Within PET-OMAD-S (machine-learned potential), InGa3AlSb5 [R3m] is found to have a heat of formation of -0.10 eV atom⁻¹.

Within RPA@r²SCAN, CoH₆La [R-3m, rhombohedral] is found to have a heat of formation of -0.35 eV atom⁻¹.

Cs₂F₄KRb [P2/m, monoclinic] was studied in PBEsol+D3(BJ), where its heat of formation equals -2.76 eV atom⁻¹.

Within LDA, CdIn₄MgO₈ [F-43m, cubic] is found to have a heat of formation of -1.85 eV atom⁻¹.

Within MACE-MPA-0 (machine-learned potential), In2Ga3Sb2As3 [Imm2] is found to have a heat of formation of -0.21 eV atom⁻¹.

HfLuN [P-6m2, hexagonal] was studied in SevenNet-l3i5 (machine-learned potential), where its heat of formation equals -1.10 eV atom⁻¹.

Within PBEsol, SSc₄Se₃Te₂ [C2, monoclinic] is found to have a heat of formation of -1.58 eV atom⁻¹.

ordered SrS₀.₂Se₀.₈ [I4/mmm, tetragonal] was studied in rVV10 (remark: doubtful: it includes the strain energy of another functional's geometry), where its heat of formation equals -2.15 eV atom⁻¹.

HfNbRh₆ [P4/mmm, tetragonal] was studied in BEEF-vdW, where its heat of formation equals -0.65 eV atom⁻¹.

In3BP4 [R3m] was studied in PET-MAD-S 1.6 (machine-learned potential), where its heat of formation equals -0.08 eV atom⁻¹.

Within PBEsol, Cd3Se2Te [Imm2] is found to have a heat of formation of -0.50 eV atom⁻¹.

Within MACE-MPA-0 (machine-learned potential), Bi₂SeTe₂ [Immm, orthorhombic] is found to have a heat of formation of -0.25 eV atom⁻¹. As measured, Bi2SeTe2 (R-3m) has a formation enthalpy of -102 kJ/mol, or -0.211 eV per atom (at 298 K, by electromotive force measurements).

Within r²SCAN+D3(BJ), AuLaOSe [P4/nmm, tetragonal] is found to have a heat of formation of -2.08 eV atom⁻¹.

Within HSE06, V₄WZr [F-43m, cubic] is found to have a heat of formation of 0.00 eV atom⁻¹.

AsP₃Se₂Te₄ [Cm, monoclinic] was studied in optB86b-vdW, where its heat of formation equals 0.05 eV atom⁻¹.

Ca2MgTe3 [P-3m1] was studied in SCAN+rVV10, where its heat of formation equals -1.52 eV atom⁻¹.